DFT results

| formula | space group | case | functional | remark | result | expt. |
|---|---|---|---|---|---|---|
| trigonal TiTa6Nb2 | P-3m1 | manganese incorporated on the niobium sublattice (Mn_{Nb}), 1-in-8 replacement | PBEsol | - | density of states within about 0.4 eV of the Fermi energy 1.331 states/eV per atom | - |
| rhombohedral Sc2Ge3S3Te3 | R3m | phosphorus incorporated on the sulfur sublattice (P_{S}) (site 3 of 3), P doping level: 16.7% | rVV10 | - | density of states within about 0.4 eV of the Fermi energy 0.350 states/eV per atom | - |
| orthorhombic GeSi8C | Imm2 | arsenic incorporated on the silicon sublattice (As_{Si}) (site 5 of 8), 1-in-40 replacement | GFN1-xTB (tight binding) | - | density of states within about 0.4 eV of the Fermi energy 0.170 states/eV per atom | - |
| tetragonal Ti2TaGe2 | P4/mbm | neutral titanium monovacancy (V_{Ti}), 30 atoms/cell | TASK | - | density of states within about 0.4 eV of the Fermi energy 0.474 states/eV per atom | - |
| tetragonal TaWN | P4/nmm | - | WC | - | density of states within about 0.4 eV of the Fermi energy 0.262 states/eV per atom | - |
| Hf2Ni9Al | P4/mmm | Fe substituting for Ni (site 3 of 4), 1 in 36 | r²SCAN | - | density of states within about 0.4 eV of the Fermi energy 0.487 states/eV per atom; DOS spin polarization near EF -27.23 %; total spin magnetic moment of the cell 4.03 Bohr magnetons; maximum spin magnetic moment on a single atom 2.556 Bohr magnetons | - |
| trigonal TaW3S7Te | P3m1 | chlorine incorporated on the sulfur sublattice (Cl_{S}) (site 3 of 7), 1-in-28 replacement | HSE06+D3(BJ) | doubtful: the cells may differ in a second way, such as a distortion that only some of them made, so their differences needn't come from the stated change | density of states within about 0.4 eV of the Fermi energy 0.165 states/eV per atom | - |
| Ti2CN | P3m1 | V substituting for Ti (site 6 of 6), 1 in 24 | HSE06 | - | density of states within about 0.4 eV of the Fermi energy 0.204 states/eV per atom; DOS spin polarization near EF 0.45 %; maximum spin magnetic moment on a single atom 1.899 Bohr magnetons | - |
| orthorhombic Mg3La2YAg3 | Amm2 | - | PBEsol | - | density of states within about 0.4 eV of the Fermi energy 0.929 states/eV per atom | - |
| Pt3Al | I4/mcm | Cu substituting for Al, 1 in 8 | PBEsol | - | density of states within about 0.4 eV of the Fermi energy 0.647 states/eV per atom | - |
| Ca2In8Ga | Cmmm | Cd substituting for In (site 3 of 3), 1 in 24 | PBEsol | - | density of states within about 0.4 eV of the Fermi energy 0.458 states/eV per atom | - |
| tetragonal Hf2PdSi2 | P4/mbm | zirconium incorporated on the hafnium sublattice (Zr_{Hf}), 1-in-12 replacement | SG4 | - | density of states within about 0.4 eV of the Fermi energy 0.348 states/eV per atom | - |
| orthorhombic TaAu2 | Cmmm | - | PBEsol | - | density of states within about 0.4 eV of the Fermi energy 0.351 states/eV per atom; G_Hill 72.70 GPa; isotropic Young's modulus in the Voigt–Reuss–Hill (VRH) scheme 196.3 GPa; Voigt-Reuss-Hill Poisson ratio ν_VRH 0.350; longitudinal sound velocity vl (polycrystalline) 4.077 km/s; polycrystalline transverse sound velocity 1.959 km/s | - |
| orthorhombic Mg4YCu | Cmmm | lead incorporated on the magnesium sublattice (Pb_{Mg}) (site 2 of 6), 1-in-32 replacement | HSE06 | - | density of states within about 0.4 eV of the Fermi energy 0.442 states/eV per atom | - |
| tetragonal TiCu2Ge | P4/mmm | neutral titanium monovacancy (V_{Ti}), 32 atoms/cell | HSE06 | - | density of states within about 0.4 eV of the Fermi energy 0.415 states/eV per atom | - |
| Mg4LaZn | Pmma | neutral Zn vacancy, 24-atom cell | HSE06 | - | density of states within about 0.4 eV of the Fermi energy 0.498 states/eV per atom | - |
| monoclinic In3Ga2Te5 | C2/m | neutral tellurium-on-gallium antisite defect (Te_{Ga}), 30 atoms/cell | LDA | - | density of states within about 0.4 eV of the Fermi energy 0.434 states/eV per atom | - |
| tetragonal Co2HfSi2 | I4/mmm | zirconium incorporated on the hafnium sublattice (Zr_{Hf}), 1-in-5 replacement | r²SCAN | - | density of states within about 0.4 eV of the Fermi energy 0.478 states/eV per atom | - |
| L10 NiPt | - | - | SCAN+rVV10 | - | density of states within about 0.4 eV of the Fermi energy 0.949 states/eV per atom; DOS spin polarization near EF -50.15 %; maximum spin magnetic moment on a single atom 0.953 Bohr magnetons | Ni0.5Pt0.5 (alloy, Fm-3m): ordered moment = 0.28 μB (for Ni, magnetic diffuse neutron scattering) |
| tetragonal CaLa2Zn | P4/mmm | - | PBEsol | - | density of states within about 0.4 eV of the Fermi energy 1.225 states/eV per atom | - |
| monoclinic Cu3SnSb | P2_1/m | - | r²SCAN | - | density of states within about 0.4 eV of the Fermi energy 0.352 states/eV per atom; G_Hill 19.85 GPa; isotropic Young's modulus in the Voigt–Reuss–Hill (VRH) scheme 55.68 GPa; highest zone-center phonon frequency of the computed cell 180.4 cm-1; Voigt-Reuss-Hill Poisson ratio ν_VRH 0.403; longitudinal sound velocity vl (polycrystalline) 3.804 km/s | - |
| Ti2Ir2In | P4/mbm | neutral In-on-Ti antisite, 30-atom cell | HSE06 | - | density of states within about 0.4 eV of the Fermi energy 0.458 states/eV per atom | - |
| Ba2SnBiO6 | Fm-3m | neutral Ba vacancy, 40-atom cell | AM05 | doubtful | density of states within about 0.4 eV of the Fermi energy 0.085 states/eV per atom | - |
| hexagonal Au5Ag | P-6m2 | platinum incorporated on the silver sublattice (Pt_{Ag}), 1-in-4 replacement | PBEsol | doubtful | density of states within about 0.4 eV of the Fermi energy 0.345 states/eV per atom | - |
| tetragonal RuRh5Pd2 | I4/mmm | - | HSE06 | - | density of states within about 0.4 eV of the Fermi energy 0.966 states/eV per atom | - |
| tetragonal YGaAl2 | P4/mmm | neutral gallium monovacancy (V_{Ga}), 32 atoms/cell | BEEF-vdW | - | density of states within about 0.4 eV of the Fermi energy 0.385 states/eV per atom | - |
| tetragonal IrRh6Zn | P4/mmm | neutral iridium-on-zinc antisite defect (Ir_{Zn}), 32 atoms/cell | HSE12s | - | density of states within about 0.4 eV of the Fermi energy 0.668 states/eV per atom | - |
| tetragonal V2In | I4/mmm | - | HISS | - | density of states within about 0.4 eV of the Fermi energy 0.422 states/eV per atom; G_Hill 101.3 GPa; isotropic Young's modulus in the Voigt–Reuss–Hill (VRH) scheme 250.3 GPa; C11 276.3 GPa; C12 135.1 GPa; C13 97.39 GPa | - |
| tetragonal Sr2YRh4Sb3 | P-4m2 | neutral strontium-on-rhodium antisite defect (Sr_{Rh}) (site 3 of 3), 30 atoms/cell | PBEsol | doubtful: the average over energy may be far from the value at the Fermi level itself, and can even change the other way | density of states within about 0.4 eV of the Fermi energy 0.609 states/eV per atom | - |
| tetragonal SrRh2Zn2 | I4/mmm | - | HSE06 | doubtful: the average over energy may be far from the value at the Fermi level itself, and can even change the other way | density of states within about 0.4 eV of the Fermi energy 0.333 states/eV per atom | - |
| tetragonal Co4Pt3Pd | P4/mmm | gallium incorporated on the cobalt sublattice (Ga_{Co}) (next to 4 Co, 4 Pd and 4 Pt), Ga doping level: 25% | r²SCAN | - | density of states within about 0.4 eV of the Fermi energy 0.697 states/eV per atom; DOS spin polarization near EF -61.33 %; total spin magnetic moment of the cell 7.319 Bohr magnetons; maximum spin magnetic moment on a single atom 2.200 Bohr magnetons | - |
| trigonal TaMoSi2C4 | P3m1 | scandium incorporated on the molybdenum sublattice (Sc_{Mo}), 1-in-4 replacement | HSEsol | - | density of states within about 0.4 eV of the Fermi energy 0.236 states/eV per atom | - |